Computed values

With PET-MAD-S 1.6 (machine-learned potential), we obtain for Fr$_4$Au$_4$Se$_3$S (Imm2) (at a pressure of 4.5 GPa) an average volume per atom of 30.7 Å³/atom.

Measurements on unstrained ZnS (8-layer polytype, P63mc) find a volume of 19.71 Å³/atom (diffraction). Calculations on ZnS (R3m) (+4.5% biaxial strain in the (0001) plane) with DFT-LDA yield an average volume per atom of 19.9 Å³/atom.

With rev-vdW-DF2, we obtain for La$_2$Lu$_2$PSbBi$_2$ (P2/m) an average volume per atom of 30.6 Å³/atom.

Measurements on NaSnN (P63mc) find a volume of 17.44 Å³/atom (220 K, diffraction). With r²SCAN+D3(BJ), we obtain for NaSnN (P6$_3$mc) an average volume per atom of 17.0 Å³/atom.

With SevenNet-0 (machine-learned potential), we obtain for ordered InP$_{0.5}$As$_{0.5}$ (P3m1) (biaxial ε$_∥$ = -1.2%, (0001) plane) an average volume per atom of 27.4 Å³/atom.

In the lab, CO2 (Pa-3) shows a volume of 14.82 Å³/atom (150 K, diffraction). With DFT (PBEsol), we obtain for alpha-cristobalite-like CO$_2$ (P4$_1$2$_1$2) an average volume per atom of 7.5 Å³/atom.

With HSEsol, we obtain for SnGe (Pmna) an average volume per atom of 27.8 Å³/atom.

Calculations on LuZrTi$_2$P$_2$ (I4mm) (biaxial ε$_∥$ = +0.75%, (001) plane) with HSE06 hybrid DFT yield an average volume per atom of 17.2 Å³/atom.